Computed values

cesium iridium fluoride Cs₃IrF₆ (C2/m)
functional: r²SCAN
total magnetic moment per atom: 0.00 μ_B/atom

SnBr4 (P21/c)
functional: r²SCAN+rVV10
atomic volume: 35.5 Å³/atom
experimental value: volume 38.96 Å³/atom (diffraction)

vacancy (CN = 4 site) neighboring Sr (HfO₂ host, Δμ(O) = −2 eV)
functional: VASP (PBEsol, Makov-Payne)
thermal ionization energy of the first trapped electron: 1.23 eV
defect relaxation energy for the first captured electron: 1.03 eV
effective U: 0.552 eV

EuCuGa3 (I4mm)
functional: r²SCAN
total magnetic moment per atom: 0.00 μ_B/atom

intermetallic Hf₂OsIr₂Pt₃ (C2/m)
functional: r²SCAN
ΔHf: -0.90 eV per atom

LaCo2Ga8 (Pbam), compare: mixture
functional: GGA-PBEsol
V0 (PBEsol): 15.93 Å³/atom
PBEsol formation enthalpy ΔHf at 0 K: -0.443 eV per atom

2H-PbI₂ (P3̄m1)
functional: rev-vdW-DF2
total magnetic moment per atom: 0.00 μ_B/atom

thallium beryllium fluoride TlBeF₅ (I4̄)
functional: HSE
calculated min. direct gap: 5.64 eV

ordered Ga₀.₅Al₀.₅Sb (P4̄m2)
functional: an optimally tuned hybrid (PBE-based)
optimally tuned αSR: 27.2 %
Wannier function spread (tuning orbital): 3.75 Å²

intermetallic La₂NiIr(111) surface (Fm3̄m), spin-restricted
functional: r²SCAN
remark: perhaps lowered by a distortion
surface energy: 0.82 J/m²

uranium nickel arsenide UNiAs₂ (P4/nmm), (001)-oriented surface
functional: RPBE
H adsorption energy (RPBE): 0.04 eV
N adsorption energy (RPBE): -0.01 eV
RPBE adsorption energy difference E_ads(H) − E_ads(N): 0.05 eV

Cu–0.42 at.% Zr alloy (30 nm grain size, Σ5(310) GBs)
functional: our DFT code (PBE) with saddles
QGB (host metal, covered boundary): 1.35 eV
residual solute concentration in the matrix: 0.037 at%
energy change on segregation: -1.63 eV
base-10 logarithm of the lifetime in hours: 6.25